DFT results

| Crystal | Space group | Case | Functional | Result | expt. |
|---|---|---|---|---|---|
| monoclinic Ir2PdPtSi4 | Pm, monoclinic | - | PET-OMat-S (machine-learned potential) | lowest optical-branch frequency at the BZ center (negative for an imaginary mode) 65.32 cm⁻¹ | - |
| rhombohedral Be2KBO3F2 | R32, rhombohedral | at 15 GPa | DFT-PBEsol | lowest optical-branch frequency at the BZ center (negative for an imaginary mode) 180.1 cm⁻¹; relative permittivity ε_r (electronic contribution, averaged over directions) 2.689; orientationally averaged refractive index in the long-wavelength limit 1.640; Δn (n_e − n_o) -0.049 | Be2KBO3F2 (R32) at ambient pressure: refractive index = 1.492 (at 400 nm, in the basal plane), size of the birefringence = 0.08 (single crystal, at 200 nm) |
| rhombohedral thallium bismuth selenide (TlBiSe2) | R-3m, rhombohedral | +1% biaxial strain in the (0001) plane | SevenNet-l3i5 (machine-learned potential) | lowest optical-branch frequency at the BZ center (negative for an imaginary mode) 37.84 cm⁻¹ | - |
| YSc2In2N5 | R-3m | - | MACE-MPA-0 (machine-learned potential) | lowest optical-branch frequency at the BZ center (negative for an imaginary mode) 66.11 cm⁻¹ | - |
| trigonal Ga2InNAs2 | P3m1, trigonal | - | DFT-PBE | lowest optical-branch frequency at the BZ center (negative for an imaginary mode) 43.49 cm⁻¹ | - |
| rhombohedral Al4GaPAs4 | R3m, rhombohedral | - | GFN1-xTB (tight binding) | lowest optical-branch frequency at the BZ center (negative for an imaginary mode) 38.00 cm⁻¹ | - |
| monoclinic Mn2CrTe3 | C2/m, monoclinic | - | MACE-MPA-0 (machine-learned potential) | lowest optical-branch frequency at the BZ center (negative for an imaginary mode) 42.92 cm⁻¹ | - |
| tetragonal hafnia (HfO2) | P42/nmc, tetragonal | -2% uniaxial strain along [001] | DFT-PBEsol | lowest optical-branch frequency at the BZ center (negative for an imaginary mode) 107.6 cm⁻¹ | - |
| tetragonal CuKCl2 | P4/mmm, tetragonal | on the lattice of AgCuCl2 | DFT-PBE | lowest optical-branch frequency at the BZ center (negative for an imaginary mode) -125.1 cm⁻¹ | - |
| Cs2Zn3N2Te | P6/mmm | - | MACE-MPA-0+D3(BJ) (machine-learned potential) | lowest optical-branch frequency at the BZ center (negative for an imaginary mode) -51.91 cm⁻¹ | - |
| γ-titanium monohydride | P42/mmc, tetragonal | +1.5% biaxial strain in the (001) plane | DFT-PBE | lowest optical-branch frequency at the BZ center (negative for an imaginary mode) 189.8 cm⁻¹ | - |
| rhombohedral Al3FeLa2 | R-3m, rhombohedral | - | PET-OMat-S (machine-learned potential) | lowest optical-branch frequency at the BZ center (negative for an imaginary mode) 90.96 cm⁻¹ | - |
| fluorite-type cobalt disilicide | Fm-3m, cubic | -2.25% biaxial strain in the (111) plane | PET-OMAD-S (machine-learned potential) | lowest optical-branch frequency at the BZ center (negative for an imaginary mode) 329.1 cm⁻¹ | - |
| tetragonal SnSeN2S | I-4m2, tetragonal | - | DFT-PBE | lowest optical-branch frequency at the BZ center (negative for an imaginary mode) -84.66 cm⁻¹ | - |
| tetragonal Zn2STe | P-4m2, tetragonal | - | DFT-PBE | lowest optical-branch frequency at the BZ center (negative for an imaginary mode) 67.50 cm⁻¹ | - |
| trigonal Zn2SeTe | P3m1, trigonal | at 2 GPa | MACE-MPA-0 (machine-learned potential) | lowest optical-branch frequency at the BZ center (negative for an imaginary mode) 42.91 cm⁻¹ | - |
| hcp Cu | P63/mmc | -1% biaxial strain in the (0001) plane | DFT-PBEsol | lowest optical-branch frequency at the BZ center (negative for an imaginary mode) 105.2 cm⁻¹ | - |
| tetragonal Cd2SSe | P4/mmm, tetragonal | +1.6% uniaxial strain along [001] | PBEsol+D3 | lowest optical-branch frequency at the BZ center (negative for an imaginary mode) 48.63 cm⁻¹ | - |
| B2 MgAg | Pm-3m | +3% uniaxial strain along [110] | DFT-r2SCAN | lowest optical-branch frequency at the BZ center (negative for an imaginary mode) 191.2 cm⁻¹ | - |
| hexagonal W2NbTaSe8 | P-6m2, hexagonal | - | PBE+D3(BJ) | lowest optical-branch frequency at the BZ center (negative for an imaginary mode) 15.05 cm⁻¹ | - |
| W2Mo | P-3m1 | - | DFT-PBEsol | lowest optical-branch frequency at the BZ center (negative for an imaginary mode) 159.6 cm⁻¹ | - |
| PbCsCl2Br perovskite | P4/mmm, tetragonal | -3% uniaxial strain along [100] | DFT-PBE | lowest optical-branch frequency at the BZ center (negative for an imaginary mode) -40.83 cm⁻¹ | - |
| monoclinic NiCoW2Si8 | P2/m, monoclinic | - | PET-OMat-S (machine-learned potential) | lowest optical-branch frequency at the BZ center (negative for an imaginary mode) -71.75 cm⁻¹ | - |
| orthorhombic SnMg2Se3 | Immm, orthorhombic | on the lattice of Mg2SnS3 | DFT-PBEsol | lowest optical-branch frequency at the BZ center (negative for an imaginary mode) 67.84 cm⁻¹ | - |
| trigonal Bi2SrO6 | P-31m, trigonal | -1.5% uniaxial strain along [0001] | DFT-PBEsol | lowest optical-branch frequency at the BZ center (negative for an imaginary mode) 80.95 cm⁻¹; relative permittivity ε_r (electronic contribution, averaged over directions) 4.526; orientationally averaged refractive index in the long-wavelength limit 2.127 | - |
| CuCrS2 | R3m | - | DFT-r2SCAN | lowest optical-branch frequency at the BZ center (negative for an imaginary mode) 79.51 cm⁻¹ | - |
| hexagonal Al5Nb | P6322, hexagonal | +1.6% uniaxial strain along [0001] | DFT-PBE | lowest optical-branch frequency at the BZ center (negative for an imaginary mode) 111.6 cm⁻¹ | - |
| wurtzite zinc sulphide | P63mc, hexagonal | - | DFT-r2SCAN | lowest optical-branch frequency at the BZ center (negative for an imaginary mode) 71.36 cm⁻¹ | - |
| trigonal Ga3AlN4 | P3m1, trigonal | - | GFN1-xTB (tight binding) | lowest optical-branch frequency at the BZ center (negative for an imaginary mode) 72.40 cm⁻¹ | - |
| rhombohedral Ga2AlScN4 | R3m, rhombohedral | - | MACE-MPA-0 (machine-learned potential) | lowest optical-branch frequency at the BZ center (negative for an imaginary mode) 99.29 cm⁻¹ | - |
| B4 zinc oxide | - | +3% biaxial strain in the (0001) plane, other dimensions held | WC | lowest optical-branch frequency at the BZ center (negative for an imaginary mode) 123.1 cm⁻¹ | - |
| Cu2O | Pn-3m | - | PBEsol+D3(BJ) | lowest optical-branch frequency at the BZ center (negative for an imaginary mode) 59.29 cm⁻¹ | - |